[PBE+D3(BJ)] monoclinic TaPtS4 (space group P2/m, No. 10): mean bond length between the S site and its 3 nearest neighbours = 2.443 Å
[PBE+D3(BJ)] trigonal Li3LaBi2 (space group P-3m1, No. 164), biaxial ε∥ = -1%, (0001) plane: cell volume per atom = 23.0 Å3/atom; vs measured: unstrained Li3LaBi2 (P-3m1): volume = 24.06 Å³/atom (200 K, diffraction)
[PBEsol] tetragonal SnPbGe2 (space group P-4m2, No. 115): cell volume per atom = 29.9 Å3/atom
[r2SCAN+D3(BJ)] AgNO2 (space group Imm2), +2.4% uniaxial strain along [100], other dimensions held (remark: doubtful): min. O–1NN distance = 1.251 Å, longest center-to-vertex distance in the O coordination polyhedron = 1.251 Å
[r2SCAN] cubic Mn3GaN (space group Pm-3m, No. 221), nonmagnetic calculation: average DOS within approximately ±0.4 eV of the Fermi level = 1.315 states/eV per atom
[LDA] orthorhombic YAlGe (space group Cmcm, No. 63): enthalpy of formation = -0.74 eV atom⁻¹
[PET-OMAD-S (machine-learned potential)] orthorhombic TiRuNi2Si8 (space group Cmmm, No. 65), pressure: 16 GPa: cell volume per atom = 12.9 Å3/atom
[PBE] GaAl3PAs3 (space group Cm), +0.8% uniaxial strain along [010] (remark: doubtful): electron effective mass = 0.12 m_e